Computed values

formula & symmetry & system & theory & remark & result & experiment \\
\hline
Hf2TiN3 & R32 & - & DFT-PBE & doubtful: it includes the strain energy of another functional's geometry & formation enthalpy -1.29 eV per atom & - \\
AlGa2N3 & Fmm2 & sheet, 1 layer & rVV10 & - & ionization potential (IP) 5.42 eV & - \\
BN & Fmm2 & neutral H interstitial, 24-atom cell, B-rich & r²SCAN+rVV10 & doubtful: it includes the strain energy of another functional's geometry & formation enthalpy 3.42 eV & - \\
bcc molybdenum & - & substitutional vanadium, 1 in 32 & DFT-PBE & - & energy of substitution -0.46 eV & - \\
MgZnSSe (11-20) surface & P3m1 & 4.0 Å film & DFT (LDA) & - & E_vac − E_CBM 3.64 eV & - \\
BiSeCl & Pnma & - & DFT-PBEsol & - & length of lattice vector a 12.76 angstrom; b 4.072 angstrom; lattice parameter c 7.241 angstrom; calculated density 5.711 g/cm^3; average nearest-neighbour interatomic distance 2.847 angstrom; separation of the closest pair of atoms 2.817 angstrom & - \\
Co5Ni3Ge5Si3 & Pm & - & SevenNet-0 (machine-learned potential) & - & Hill shear modulus 44.75 GPa; Hill Young's modulus EH 122.9 GPa; highest Gamma-point phonon wavenumber of the calculated cell 353.9 1/cm; Poisson's ratio (Voigt–Reuss–Hill average) 0.373; aggregate compressional wave velocity VP 5.433 km/s; polycrystalline transverse sound velocity 2.445 km/s & - \\
stishovite (silica) & P42/mnm & (001) facet, 4.0 Å film & DFT (LDA) & - & surface energy per unit area 3.48 J/m² & SiO2 (amorphous): mean surface energy 0.259 J/m² (296 K, surface enthalpy, dried precipitated silica gel, heat of solution calorimetry) \\
AgAl4 (100) surface & C2/m & 4.1 Å film & DFT-PBEsol & - & workfunction 4.06 eV & - \\
CaZn3O4 & R3m & F substituting for O (site 2 of 4), 25% F & DFT-PBEsol & - & theoretical width of the largest electronic gap close to EF 0.517 eV; theoretical energy gap between occupied and unoccupied states 0.000 eV & - \\
InGaAl2O6 & R3 & - & DFT-PBE & - & polycrystalline transverse sound velocity 4.271 km/s; Debye temperature from elastic constants 657.0 K & - \\
Rb2PdC2 & P-3m1 & (11-20) surface, 8.2 Å film & DFT-PBE & - & ionization potential (IP) 2.65 eV & - \\
Zr2CuSe4 & I41/amd & neutral Zr vacancy, 28-atom cell & DFT-PBEsol & - & DOS within ~0.4 eV of EF 0.212 states/eV per atom & - \\
ferroelectric lithium tantalate (11-20) surface & R3c & 10.3 Å film & HSE06@PBE & - & theoretical band gap 5.31 eV & bulk LiTaO3 (R3c): optical gap 4.64 eV (single crystal, optical absorption) \\
Be2ZnCdSe3Te & Pmm2 & - & PBE+U & doubtful & hole eff. mass (directional harmonic avg.) 0.527 m₀ & - \\
MgGeN2 & R3m & - & DFT-r2SCAN & - & atomic volume 11.9 Å3/atom & - \\